Computed values

compound  symmetry  case  functional  remark  result  lab value
wurtzite AlN  P63mc  (10-10) surface, 10.8 Å film  GGA-PBE  -  ionization potential (IP) 5.62 eV  AlN (P63mc): ionisation energy 9.5 eV (air-exposed epitaxial film, unchanged after sputter and anneal, synchrotron ARUPS)
B33 ZrNi  Cmcm  (010) surface, 9.9 Å film  GGA-PBEsol  -  vacuum work function 3.66 eV  -
SrMgSe2  R-3m  neutral selenium vacancy, in-plane biaxial strain of -1.5%, (0001) orientation (pseudocubic {111}), 28-atom simulation cell  LDA  -  calculated energy separation between the highest filled and lowest empty states 0.547 eV  -
TaGeSi  Fdd2  -  LDA  -  N(E) within ~0.2 eV of EF 0.353 states/eV per atom  -
A15 Ta3Ge  Pm-3n  neutral Ge vacancy, 32-atom cell, Ta-rich  GGA-PBE  -  E_f 3.71 eV  -
AuBe5-type ZrNi5  -  titanium substitutional on zirconium, sublattice concentration 1/4  GGA-PBE  -  substitution energy E_sub 0.63 eV  -
MgGePb2N4  I-4  lithium substitutional on germanium, sublattice concentration 1/4  GGA-PBEsol  -  N(E) within ~0.4 eV of EF 0.231 states/eV per atom  -
Sc5AlN6  C2/m  -  GGA-PBEsol  -  cell volume per atom 10.7 A^3/atom  -
In2Si2O7  C2/m  (110) surface, 15.7 Å film  GGA-PBE  -  electron affinity 5.10 eV  -
ordered CsAuBr1.5Cl1.5  Fmm2  -  PET-OMAD-S (machine-learned potential)  -  Hill shear modulus 7.12 GPa; E_VRH 18.18 GPa; Poisson's ratio (Voigt–Reuss–Hill average) 0.277; vL (polycrystal) 2.064 km/s; speed of sound (shear waves, polycrystal) 1.146 km/s; elastic-constant Debye temperature TD 121.2 K  -
Mg2SnSiO6  Cc  -  rSCAN  -  calculated Eg 3.26 eV  -
GeSi9  Cm  neutral Si vacancy (site 2 of 9), 30-atom cell, Si-rich  GGA-PBEsol  -  E_f 3.62 eV  -
Ga2AlAs2Sb  Cm  (010) surface, 8.4 Å film  HSE06  -  calculated minimum direct band gap 1.779 eV  -
wurtzite BP  P63mc  (10-10) surface, 16.5 Å film  rSCAN  -  calculated minimum direct band gap 1.576 eV  BP (F-43m): smallest direct gap 4.25 eV (film, photo- and electroreflectance)
ordered Sn0.5Ge0.5Se0.5Te0.5  R3m  (11-20)-oriented surface, film 6.3 angstroms in thickness  PET-MAD-S 1.6 (machine-learned potential)  -  surface energy γ 0.42 J/m2  -
TiBrCl  P4/nmm  -  SevenNet-l3i5 (machine-learned potential)  -  E_form -0.90 eV per atom  -
InTe  I4/mcm  -  HSE06  -  calculated Eg 0.00 eV  band gap 0.22 eV (polycrystal, optical absorption)
Tl5InI6  -  free-standing 2D crystal  r²SCAN  doubtful  electron affinity 2.38 eV  -
GeSi2N4  P2_1/m  neutral nitrogen vacancy (site 2 of 4), 28-atom supercell  LDA  doubtful  cell spin magnetic moment 0.330 Bohr magnetons; largest atomic spin magnetic moment 0.021 Bohr magnetons  -
TaW2Si6  C2/m  V substituting for Ta, 1 in 5  r²SCAN+D3(BJ)-ATM  -  N(E) within ~0.4 eV of EF 0.220 states/eV per atom  -
ordered Hf0.5Zr0.5Se2  C2/m  free-standing 2D crystal, 1-layer-thick film  PET-MAD-S 1.6+D3(BJ) (machine-learned potential)  -  E_form -1.48 eV per atom  -
Fe2Ni2AuCu  Pm  -  GGA-PBE  -  N(E) within ~0.4 eV of EF 0.882 states/eV per atom; spin polarisation in the vicinity of the Fermi level -58.61 %; largest atomic spin magnetic moment 2.681 Bohr magnetons  -
chalcopyrite CuInSe2  -  -  PET-OMAD-S (machine-learned potential)  -  bulk modulus B0 60 GPa  bulk modulus 75 GPa
CaGeN2  I-42d  (110) surface, 3.8 Å film  HSE06@PBE  -  calculated Eg 2.69 eV  -